First-principles data

Al3CoTi2 (No. 99), 2.5 GPa by r2SCAN → calculated VBM–CBM gap 0.00 eV
AlBN2 (Amm2), at 1 GPa by optB88-vdW → harmonic average of the effective mass of holes over crystal directions 1.162 m_0
HfSeO, 2D slab, biaxial in-plane strain ε = +1% by PBE → frequency of the lowest Γ-point optical mode (negative values denote imaginary frequencies) 122.6 cm⁻¹
Nb3ZrSi4 (No. 25) by PBE → volume 16.5 Å³/atom
HgSr2P2 (No. 72) by PET-OMat-S (machine-learned potential) → frequency of the lowest Γ-point optical mode (negative values denote imaginary frequencies) 40.25 cm⁻¹
delta-WN (No. 187), 16 GPa by r2SCAN → calculated VBM–CBM gap 0.00 eV
SnZn2GeO6 (No. 146), ε_biax = +2.25% in the (0001) plane, all other strains zero by r2SCAN → harmonic average of the effective mass of holes over crystal directions 2.873 m_0, E_strain 15.31 meV/atom, half-trace of the in-plane stress tensor (compression negative) 10.04 GPa
Li2HfWO6 (R3), +1.2% uniaxial strain along [0001] by PBE (remark: doubtful) → me* 1.29 m_0
cubic BaTiO3 (Pm-3m) by optB88-vdW (remark: doubtful) → harmonic average of the effective mass of holes over crystal directions 1.136 m_0
CsTlSnF6 (P3m1) by LDA (remark: doubtful: it relaxed to a cell whose proportions differ from the given one's by over 8%) → me* 0.91 m_0
gray selenium (Se), -0.8% isotropic strain within the (0001) plane by PBE+D3(BJ) → frequency of the lowest Γ-point optical mode (negative values denote imaginary frequencies) 127.6 cm⁻¹
PdCo7Fe8 (No. 123) by PBE → volume 11.8 Å³/atom
SiSe2 (No. 180) by PET-OMat-S+D3(BJ) (machine-learned potential) → volume 31.5 Å³/atom; vs experiment: SiSe2 (Ibam): volume = 28.28 Å³/atom (diffraction)
Li8SiO6 (No. 185) by PBEsol → calculated VBM–CBM gap 4.57 eV
BiLi2SbO6 (No. 83) by WC (remark: doubtful: it includes the strain energy of another functional's geometry) → formation energy -1.16 eV per atom
ZrTiH4 (C2/m), -2% biaxial strain in the (001) plane by PBE → density of states at the Fermi level 0.351 states/eV per atom, E_strain 2.495 meV/atom, half-trace of the in-plane stress tensor (compression negative) -1.961 GPa